| compound | symmetry | system | theory | remark | result | experiment |
|---|---|---|---|---|---|---|
| Ga₆Al₂Se₅S₃ | #156 | P_S center (site 2 of 3), 1 out of 9 | RS-DDH | doubtful | calculated largest eigenvalue gap in the neighborhood of the Fermi level 0.946 eV | - |
| delafossite AgAlO₂ | #166 | Ru_Ag center, 1 out of 7 | HISS | doubtful: the cell isn't fully relaxed | calculated largest eigenvalue gap in the neighborhood of the Fermi level 1.490 eV; calculated energy of the lowest unoccupied state relative to the highest occupied state 1.490 eV; net μ_spin per cell 3 μB; largest atomic spin magnetic moment 1.817 μB | undoped AgAlO2 (3-layer polytype, R-3m): band gap = 3.2 eV (powder, diffuse reflectance) |
| MgScNO | #123 | neutral Vac_O center, 32 atoms per supercell | r2SCANh | doubtful | calculated largest eigenvalue gap in the neighborhood of the Fermi level 0.939 eV | - |
| SnPSe3 | Pc | Te substituting for Se (site 6 of 6), 4.17% Te | HSE06 | doubtful: the cells may differ in a second way, such as a distortion that only some of them made, so their differences needn't come from the stated change | calculated largest eigenvalue gap in the neighborhood of the Fermi level 1.834 eV; calculated energy of the lowest unoccupied state relative to the highest occupied state 1.834 eV | undoped SnPSe3 (Pc): band gap = 2.0 eV (77 K) |
| orthorhombic MgSiO₃ perovskite | - | Pb_Mg center, 1 out of 8 | HSE06 | - | calculated largest eigenvalue gap in the neighborhood of the Fermi level 5.053 eV; calculated energy of the lowest unoccupied state relative to the highest occupied state 5.053 eV | undoped MgSiO3 (enstatite, Pbca): band gap = 8.8 eV (300 K, normal-incidence specular reflectance) |
| In4Al3P6As | P1 | neutral In vacancy (site 1 of 4), 28-atom cell | SCAN | - | calculated largest eigenvalue gap in the neighborhood of the Fermi level 0.319 eV; calculated energy of the lowest unoccupied state relative to the highest occupied state 0.000 eV | - |
| AlVO₄ | #216 | - | HISS | - | calculated largest eigenvalue gap in the neighborhood of the Fermi level 5.661 eV; calculated energy of the lowest unoccupied state relative to the highest occupied state 5.661 eV | - |
| GaSi3C3N | Pm | Ge substituting for C (site 2 of 3), 1 in 12 | HSE12 | - | calculated largest eigenvalue gap in the neighborhood of the Fermi level 3.322 eV; calculated energy of the lowest unoccupied state relative to the highest occupied state 3.322 eV | - |
| zinc blende ZnTe | - | Cl_Te center, Cl doping level: 6.25% | HSE06 | - | calculated largest eigenvalue gap in the neighborhood of the Fermi level 1.878 eV; calculated energy of the lowest unoccupied state relative to the highest occupied state 0.000 eV | undoped ZnTe (F-43m): band gap = 2.28 eV (298 K) |
| Y2Sc3AlN6 | C2 | neutral Al vacancy, 48-atom cell | HSE06 | doubtful: the moment doesn't fit the electron count, so bands are partly filled on this k-mesh | calculated largest eigenvalue gap in the neighborhood of the Fermi level 1.135 eV; calculated energy of the lowest unoccupied state relative to the highest occupied state 0.000 eV; net μ_spin per cell 2 μB; largest atomic spin magnetic moment 0.580 μB | - |
| Zn₂SiO₄ | #122 | vanadium atom occupying a Si lattice site, 1 out of 4 | HSE06 | doubtful | calculated largest eigenvalue gap in the neighborhood of the Fermi level 2.463 eV | undoped Zn2SiO4 (willemite, R-3): band gap = 5.4 eV |
| KICl₂ | #194 | - | LDA | - | calculated largest eigenvalue gap in the neighborhood of the Fermi level 1.748 eV; calculated energy of the lowest unoccupied state relative to the highest occupied state 1.748 eV | - |
| Mg2CdZn3S6 | Cm | neutral Zn vacancy (site 1 of 3), 48-atom cell | HSE06 | - | calculated largest eigenvalue gap in the neighborhood of the Fermi level 2.772 eV; net μ_spin per cell 2 μB; largest atomic spin magnetic moment 0.314 μB | - |
| Ni2SiO4 | Fd-3m | Au substituting for Ni, 1 in 16 | B3PW91 | doubtful: the moment doesn't fit the electron count, so bands are partly filled on this k-mesh | calculated largest eigenvalue gap in the neighborhood of the Fermi level 2.478 eV; calculated energy of the lowest unoccupied state relative to the highest occupied state 0.000 eV; net μ_spin per cell 29.75 μB; largest atomic spin magnetic moment 1.693 μB | - |
| BiSeO₃Cl | #19 | neutral Seᵢ center, 24 atoms per supercell | HSE06 | - | calculated largest eigenvalue gap in the neighborhood of the Fermi level 3.489 eV; calculated energy of the lowest unoccupied state relative to the highest occupied state 3.489 eV | - |
| Sc₂S₃ | #70 | Mo_Sc center (site 1 of 2), 1 out of 16 | DD-RSH-CAM | - | calculated largest eigenvalue gap in the neighborhood of the Fermi level 2.057 eV; calculated energy of the lowest unoccupied state relative to the highest occupied state 2.057 eV; net μ_spin per cell 3 μB; largest atomic spin magnetic moment 2.219 μB | undoped Sc2S3 (Fddd): band gap = 2.53 eV (powder, diffuse reflection spectroscopy) |
| In₃Al₃PAs₅ | #1 | Sn_P center, 1 out of 4 | PBEsol | - | calculated largest eigenvalue gap in the neighborhood of the Fermi level 0.565 eV; calculated energy of the lowest unoccupied state relative to the highest occupied state 0.000 eV | - |
| Ga₂AlBN₄ | #111 | Si_B center, 1 out of 4 | HSE06 | - | calculated largest eigenvalue gap in the neighborhood of the Fermi level 4.082 eV; calculated energy of the lowest unoccupied state relative to the highest occupied state 0.000 eV | - |
| CaIrO3-type NaZnF₃ | - | neutral Hᵢ center, 30 atoms per supercell | AM05 | - | calculated largest eigenvalue gap in the neighborhood of the Fermi level 4.095 eV; calculated energy of the lowest unoccupied state relative to the highest occupied state 0.000 eV | - |
| antiferrodistortive SrTiO₃ | - | Mo_Sr center, 1 out of 8 | r2SCAN+rVV10 | doubtful: the moment doesn't fit the electron count, so bands are partly filled on this k-mesh | calculated largest eigenvalue gap in the neighborhood of the Fermi level 1.264 eV; calculated energy of the lowest unoccupied state relative to the highest occupied state 0.000 eV | undoped SrTiO3 (perovskite, I4/mcm): band gap = 3.26 eV (single crystal, 3 K, optical absorption) |
| zinc blende MgSe | #216 | Er_Mg center, 1 out of 27 | r²SCAN | doubtful | calculated largest eigenvalue gap in the neighborhood of the Fermi level 1.895 eV | undoped MgSe (zincblende, F-43m): band gap = 4.0 eV |
| wurtz-stannite Cu₂HgSiS₄ | - | Mo_Si center, 1 out of 4 | DD-r2SCANH | - | calculated largest eigenvalue gap in the neighborhood of the Fermi level 1.264 eV; calculated energy of the lowest unoccupied state relative to the highest occupied state 1.264 eV; net μ_spin per cell 2 μB; largest atomic spin magnetic moment 1.295 μB | - |
| InAl3N4 | Pm | - | r2SCAN+D3(BJ) | - | calculated largest eigenvalue gap in the neighborhood of the Fermi level 2.699 eV; calculated energy of the lowest unoccupied state relative to the highest occupied state 2.699 eV | - |
| scheelite ScVO₄ | - | Li_V center, 1 out of 10 | HSE06 | - | calculated largest eigenvalue gap in the neighborhood of the Fermi level 2.832 eV; calculated energy of the lowest unoccupied state relative to the highest occupied state 2.832 eV; net μ_spin per cell 4 μB; largest atomic spin magnetic moment 0.788 μB | undoped ScVO4 (I41/amd): optical gap = 3.49 eV (77 K, lowest band of the luminescence excitation spectrum) |
| CuBC₄N₄ | #215 | Se_N center, Se doping level: 12.5% | HSE06 | doubtful: the cells may differ in a second way, such as a distortion that only some of them made, so their differences needn't come from the stated change | calculated largest eigenvalue gap in the neighborhood of the Fermi level 1.802 eV; calculated energy of the lowest unoccupied state relative to the highest occupied state 1.802 eV | - |
| Pb₂ZrTiO₆ | #8 | neutral Vac_O center (next to 1 Pb, 1 Ti and 1 Zr), 40 atoms per supercell | r²SCAN | doubtful | calculated largest eigenvalue gap in the neighborhood of the Fermi level 1.515 eV | - |
| RbK₄CuO₂Se | #123 | - | HSE06 | - | calculated largest eigenvalue gap in the neighborhood of the Fermi level 2.607 eV; calculated energy of the lowest unoccupied state relative to the highest occupied state 2.607 eV | - |
| Zn2SeTe | P1 | - | HSE06 | - | calculated largest eigenvalue gap in the neighborhood of the Fermi level 2.047 eV; calculated energy of the lowest unoccupied state relative to the highest occupied state 2.047 eV | ZnSe0.5Te0.5 (alloy, F-43m): band gap = 2.12 eV |
| Hf₃TiS₈ | #166 | La_Hf center, 1 out of 12 | vdW-DF-C09 | - | calculated largest eigenvalue gap in the neighborhood of the Fermi level 0.584 eV; calculated energy of the lowest unoccupied state relative to the highest occupied state 0.000 eV | - |
| A-type Y2O3 | P-3m1 | - | HSE06 | - | calculated largest eigenvalue gap in the neighborhood of the Fermi level 5.787 eV; calculated energy of the lowest unoccupied state relative to the highest occupied state 5.787 eV | Y2O3 (Ia-3): band gap = 5.5 eV |
| Li2TaBiO6 | R3 | W substituting for Ta, 1 in 4 | HSE06 | - | calculated largest eigenvalue gap in the neighborhood of the Fermi level 2.357 eV; calculated energy of the lowest unoccupied state relative to the highest occupied state 0.000 eV | - |
| beta-ZnP₂ | - | Al_P center (site 3 of 4), 1 out of 16 | HSE06 | - | calculated largest eigenvalue gap in the neighborhood of the Fermi level 0.423 eV; calculated energy of the lowest unoccupied state relative to the highest occupied state 0.423 eV | undoped ZnP2 (beta, monoclinic, P21/c): band gap = 1.6 eV (exciton optical spectroscopy) |